Ta4NbTiC3 (P3m1) by DFT-r2SCAN (remark: doubtful: the k-mesh, or the interpolation on it, may be too coarse) => density of states within about 0.2 eV of the Fermi energy 0.413 states/eV per atom
Mo2TaSi3 (Amm2) by MS1 => density of states within about 0.2 eV of the Fermi energy 0.476 states/eV per atom
Mo2PtNi (Pmmm) by TM => density of states within about 0.2 eV of the Fermi energy 0.852 states/eV per atom, Fermi-surface average of vF 3.524 10⁵ m/s
YHf2N3 (P-3m1) by mBEEF => density of states within about 0.2 eV of the Fermi energy 0.236 states/eV per atom
Nb8Ag (I4/mmm) by r2SCAN+SOC => density of states within about 0.2 eV of the Fermi energy 0.932 states/eV per atom
CaMgIn (P4/nmm), at 1 GPa by DFT-HSE06 => density of states within about 0.2 eV of the Fermi energy 0.423 states/eV per atom
EuFeCoP2 (I-4m2) by LDA+U => density of states within about 0.2 eV of the Fermi energy 0.532 states/eV per atom, spin polarisation near the Fermi level 5.00 %, maximum site-projected spin moment 6.697 μ_B
CoAl2 (P-62m) by AM05 => density of states within about 0.2 eV of the Fermi energy 0.381 states/eV per atom
Ca2Co3Cu (R-3m) by DFT-HSE06 => density of states within about 0.2 eV of the Fermi energy 0.241 states/eV per atom, spin polarisation near the Fermi level 22.36 %, maximum site-projected spin moment 1.904 μ_B
rock-salt HfN (Fm-3m) by r2SCAN+SOC => density of states within about 0.2 eV of the Fermi energy 0.290 states/eV per atom, Fermi-surface average of vF 11.05 10⁵ m/s, directionally averaged bare plasma frequency 9.203 eV, bulk resistivity × MFP, directional mean 6.769 10⁻¹⁶ Ω m² [observed: HfN (Fm-3m): plasma energy = 8.01 eV (film, 295 K, Drude-Lorentz fit to published optical spectra)]
Ti3WPd2 (Cmmm), at 4.5 GPa by DFT-PBEsol => density of states within about 0.2 eV of the Fermi energy 0.920 states/eV per atom
3R-NbS2 (R3m), +3% shear strain between [11-20] and [0001] by optB86b-vdW => density of states within about 0.2 eV of the Fermi energy 0.931 states/eV per atom, Fermi-surface average of vF 2.266 10⁵ m/s, energy difference ΔE with respect to the unstrained lattice 0.568 meV/atom, shearing stress 0.319 GPa
AlB2-type ZrB2 (P6/mmm) by MS1 => density of states within about 0.2 eV of the Fermi energy 0.101 states/eV per atom
CoPt3Al4 (R3), at 1.5 GPa by DFT (LDA) => density of states within about 0.2 eV of the Fermi energy 0.601 states/eV per atom
Zn2ScPd2 (C2/m), using the Mg2ScPd2 cell parameters by r2SCAN+SOC => density of states within about 0.2 eV of the Fermi energy 0.486 states/eV per atom
LaYCu2Si2 (P-3m1) by rev-vdW-DF2 => density of states within about 0.2 eV of the Fermi energy 0.389 states/eV per atom